Computed values

gamma-Si3N4 [Fd-3m]
functional: GGA-PBE
calculated band gap E$_g$: 3.36 eV
experiment: band gap 4.8 eV (c (cubic))

IrAgCuAl9 [P4mm]
functional: PBEsol+SOC
calculated band gap E$_g$: 0.00 eV

MgO (magnesia), ε = +1.5% along [110], all other strain components zero
functional: GW (G0W0 from PBE)
calculated band gap E$_g$: 6.65 eV
experiment: unstrained MgO (Fm-3m): band gap 7.8 eV

LiCl [P63mc], at 2 GPa
functional: DFT-LDA
calculated band gap E$_g$: 5.98 eV
experiment: LiCl (rock salt, Fm-3m) at ambient pressure: band gap 9.4 eV (mostly low-temperature values)